First-principles data

HSE06 hybrid DFT run on HgBiOSe (space group C2, #5), same cell size and shape as HgBiOS finished: calculated minimum direct band gap = 2.237 eV
r2SCAN-L run on CaTiNiAs2 (space group I-4m2) finished: density of states within about 0.2 eV of the Fermi energy = 0.224 states/eV per atom
r2SCAN meta-GGA run on Sc2AuCuGe2 (space group P3m1, #156) finished: cell volume per atom = 17.5 Å3/atom
DD-RSH-CAM run on SbPO4 (space group Cmcm, #63) finished: calculated band-gap energy = 6.37 eV
HLE16 run on Ge4S2SeTe (space group Cm) (remark: doubtful) finished: hole effective mass (harmonic mean over directions) = 0.129 m_e
PBEsol+DMFT run on FeCo4Ge3 (space group P4/mmm, #123) finished: largest local d moment surviving at long times in the paramagnet = 2.552 μ_B, largest instantaneous d-shell magnetic moment = 2.760 μ_B
HISS run on Ba2BiTaO6 (space group R-3), +1% biaxial strain in the (10-10) plane (remark: doubtful: the cells may differ in a second way, such as a distortion that only some of them made, so their differences needn't come from the stated change) finished: calculated band-gap energy = 4.03 eV [experimental value: Ba2BiTaO6 (R-3): band gap = 3.2 eV (film, 40 nm, optical absorption)]
r2SCAN meta-GGA run on SiGeO4 (space group P1, #1), (100) in-plane biaxial strain of +1% (remark: without LO-TO splitting) finished: highest Γ-point phonon frequency = 1117 cm^-1